{"compound": "RbYbSe2", "space_group": "R-3m", "method": "HSE06", "remark": "4f levels left out", "calculated electronic band gap [eV]": 2.78}
{"compound": "Ni₅GaAs", "space_group": "No. 123", "method": "rMS-RPBEl", "calculated electronic band gap [eV]": 0.00}
{"compound": "Lu₆TaO₁₂", "space_group": "No. 148", "system": "(0001) biaxial strain, ε∥ = -3%, ε⊥ = 0", "method": "r2SCAN", "calculated electronic band gap [eV]": 0.00}
{"compound": "NaZrPO5", "space_group": "C2/c", "system": "+1.2% biaxial strain in the (001) plane", "method": "HSE06", "calculated electronic band gap [eV]": 5.89}
{"compound": "TaMoS2Se2", "system": "sheet", "method": "HSE06", "calculated electronic band gap [eV]": 0.00}
{"compound": "Al4B3P3As4", "space_group": "R3m", "system": "-0.75% uniaxial strain along [0001]", "method": "HSE06", "calculated electronic band gap [eV]": 1.27}
{"compound": "Nb₂Ru₃IrCo₂", "space_group": "No. 25", "system": "at a pressure of 5 GPa", "method": "LDA", "calculated electronic band gap [eV]": 0.00}
{"compound": "C28H12F4N4O2S2", "space_group": "P-1", "system": "at 4 GPa", "method": "HSE06+D3", "calculated electronic band gap [eV]": 0.78}
{"compound": "BaPd₂Te₄", "space_group": "No. 11", "method": "mBEEF", "calculated electronic band gap [eV]": 0.45}
{"compound": "TiMnPtZn", "space_group": "I-4m2", "method": "HSEsol", "remark": "doubtful", "calculated electronic band gap [eV]": 0.36}
{"compound": "SrSnCuSe3", "space_group": "P21/m", "method": "HSE06", "calculated electronic band gap [eV]": 0.00}
{"compound": "LuLiO2", "space_group": "P63/mmc", "method": "r2SCAN", "calculated electronic band gap [eV]": 3.27}
{"compound": "IrTi7", "space_group": "Fm-3m", "method": "AM05", "calculated electronic band gap [eV]": 0.00}
{"compound": "ordered MoS₀.₄Se₀.₈Te₀.₈", "space_group": "No. 156", "method": "rev-vdW-DF2", "calculated electronic band gap [eV]": 0.00}
{"compound": "PbSe3", "space_group": "P21/m", "method": "HSEsol", "calculated electronic band gap [eV]": 0.47}
{"compound": "CdSiO₃", "space_group": "No. 148", "method": "GW (G0W0 from r²SCAN)", "calculated electronic band gap [eV]": 4.44, "lab value": "CdSiO3 (P21/c): band gap = 5.1 eV (powder, 10 K, synchrotron UV-VUV luminescence excitation edge)"}